DFT results

Formula & Symmetry & System & Functional & Remark & Result & measured \\
\hline
alpha-tantalum metal & - & external pressure of 4.5 GPa & revPBE & - & average volume per atom 18 Å³/atom & Ta (Im-3m) at ambient pressure: volume = 18.06 Å³/atom (diffraction) \\
monoclinic RbOH (rubidium hydroxide) & P2$_1$/m, no. 11 & ε$_{biax}$ = -0.75% in the (010) plane & HSE06 hybrid DFT & - & theoretical energy band gap 5.0 eV & - \\
CaSnF6 & R-3 & - & DFT (PBE) & without LO-TO splitting & ω$_{max}$(Γ) 583 cm^-1 & - \\
tetragonal KLi$_2$CuO$_2$ & I4mm, no. 107 & - & MACE-MPA-0 (machine-learned potential) & - & frequency of the lowest Γ-point optical mode (negative values denote imaginary frequencies) 58.25 cm^-1 & - \\
orthorhombic Ta$_5$NbC$_6$ & Pmmm, no. 47 & - & PET-MAD-S 1.6 (machine-learned potential) & - & B$_0$ 250 GPa & - \\
tetragonal KNaLi$_2$Se$_2$ & P4mm, no. 99 & (001) plane strained biaxially by +2%, remaining dimensions unchanged & DFT (PBE) & - & static k value 14 & - \\
In$_2$GaAlSe$_6$ & - & nanosheet, strained +1.5% along both in-plane axes & PET-MAD-S 1.6 (machine-learned potential) & - & energy difference ΔE with respect to the unstrained lattice 2.248 meV atom⁻¹; avg. in-plane σ$_{2D}$ (tension > 0) 0.509 N/m & - \\
tetragonal LiLaIn$_6$ & P4/mmm, no. 123 & +2% uniaxial strain parallel to [110] & MACE-MPA-0 (machine-learned potential) & - & frequency of the lowest Γ-point optical mode (negative values denote imaginary frequencies) 44.00 cm^-1 & - \\
zinc-blende silver(I) iodide & - & ε$_{biax}$ = +3% in the (001) plane & r2SCAN meta-GGA & - & energy difference ΔE with respect to the unstrained lattice 2.562 meV atom⁻¹; mean in-plane stress (negative in compression) 0.377 GPa & - \\
WCrGe2Si2 & Amm2 & - & MACE-MPA-0 (machine-learned potential) & - & average volume per atom 14 Å³/atom & - \\
MgPt & P213 & -0.5% biaxial strain in the (001) plane & DFT (PBE) & - & average volume per atom 16 Å³/atom & - \\
H2PbFe2As2O10 & C2/m & - & DFT-LDA & doubtful & formation energy per atom -1.4 eV atom⁻¹ & - \\